Simulation summary

hexagonal TaMoC₂ in P6̄ by SOGGA → density of states within about 0.4 eV of the Fermi level 0.402 states/eV per atom
tetragonal AuIn in P4/nmm by DFT (PBEsol) (remark: doubtful: the cell is unstable against strain in DFT) → elastic constant C11 70.91 GPa, elastic constant C12 59.60 GPa, elastic constant C13 40.67 GPa, elastic constant C33 203.4 GPa, elastic constant C44 -210.4 GPa
CdSnSe in P3m1 by HISS → density of states within about 0.2 eV of the Fermi level 0.284 states/eV per atom, mean Fermi velocity 8.531 10⁵ m/s
orthorhombic BaSrPt₂Ge₆ in Amm2, uniaxial strain ε = -1% along [001] by DFT (r2SCAN) → lattice constant a 6.448 Å, lattice constant b 6.491 Å, lattice constant c 10.06 Å, density 8.285 g/cm³, mean distance to the nearest neighbour 2.681 Å, shortest distance from Ge to its first shell of neighbours 2.497 Å
trigonal CaOsRuO₆ in P312 by DFT (PBEsol) (remark: doubtful) → elastic constant C44 42.26 GPa, largest spin moment on one atom 0.819 μB, Poisson's ratio (Hill average) 0.319, longitudinal speed of sound in a polycrystal 5.067 km/s, transverse speed of sound in a polycrystal 2.611 km/s, elastic Debye temperature 374.4 K
tetragonal NaAgHgSiTe₄ in I4̄ by DFT (r2SCAN) → volume 33.4 Å³ per atom
rhombohedral HgZnSe₂ in R3m by HSE12s → volume 26.2 Å³ per atom
monoclinic CuAl₂Se₃Cl in Cm by DFT (PBEsol) (remark: doubtful) → mean electronic relative permittivity 5.974, long-wavelength refractive index (mean over directions) 2.444
orthorhombic NbTaMo₄ in Cmmm, strained +4.5% in shear between [100] and [001] by DFT (r2SCAN) → density of states within about 0.2 eV of the Fermi level 0.418 states/eV per atom, energy relative to the unstrained cell 16.00 meV/atom, shear stress 6.823 GPa
tetragonal MgZrRh in P4/nmm by hybrid DFT (HSE06) (remark: doubtful: it includes the strain energy of another functional's geometry) → energy of formation -0.65 eV per atom
hexagonal ZrNbTiN₃ in P6₃22 by DFT (r2SCAN) → density 6.828 g/cm³, mean distance to the nearest neighbour 2.213 Å, lattice constant a 5.264 Å, lattice constant c 5.555 Å, mean distance from the Ti site to its 6 nearest neighbours 2.187 Å
monoclinic KTlCu₄Nb₂S₈ in Pm, +2% isotropic strain within the (100) plane by DFT (r2SCAN) → mean electronic relative permittivity 5.435, long-wavelength refractive index (mean over directions) 2.331
cubic BeTe in F4̄3m, -2.25% axial strain along [110] at fixed cross-section by PET-OMat-S (machine-learned potential) (remark: without LO-TO splitting) → top optical phonon 478 cm⁻¹ [experimental value: BeTe (F-43m): highest zone-centre phonon = 461 cm⁻¹ (film, Raman scattering)]
tetragonal HfNb₂N in P4/nmm, +2% isotropic strain within the (001) plane by DFT (r2SCAN) → lowest optical phonon at the zone centre (negative if imaginary) 75.35 cm⁻¹
orthorhombic BaSrZn₄ in Imm2 by TM → density of states within about 0.2 eV of the Fermi level 0.621 states/eV per atom
rhombohedral SbGa₄As₅ in R3m by GFN1-xTB (tight binding) → volume 25.1 Å³ per atom
BiSc3S2Te4 in R3m by HSE06+D3(BJ) → energy of formation -1.28 eV per atom
rhombohedral SrCaS₂ in R3̄m, (101̄0)-plane biaxial strain: +3%, cell clamped out of plane by PET-MAD-S 1.6 (machine-learned potential) → energy relative to the unstrained cell 18.35 meV/atom, mean in-plane stress, positive in tension 3.619 GPa
In2Ga3P2As3 in Imm2, -2% biaxial strain in the (001) plane by DFT (r2SCAN) → energy relative to the unstrained cell 6.870 meV/atom, mean in-plane stress, positive in tension -2.363 GPa
tetragonal SrPd₂SiP in I4mm by r²SCAN-L → volume 18.2 Å³ per atom
cubic VAl₃ in Pm3̄m, pressure: 12 GPa by MACE-MPA-0 (machine-learned potential) → lowest optical phonon at the zone centre (negative if imaginary) 219.8 cm⁻¹
rhombohedral LaAgO₃ in R3̄c by DFT (r2SCAN) → volume 13.5 Å³ per atom
monoclinic Al₂Te₃ in Cc, pressure: 0.5 GPa by PBEsol+D3 → calculated band gap 1.42 eV [experimental value: Al2Te3 (phase not stated) at ambient pressure: band gap = 2.5 eV]
NaAcSbH in P-6m2 by SevenNet-l3i5+D3(BJ) (machine-learned potential) → volume 22.5 Å³ per atom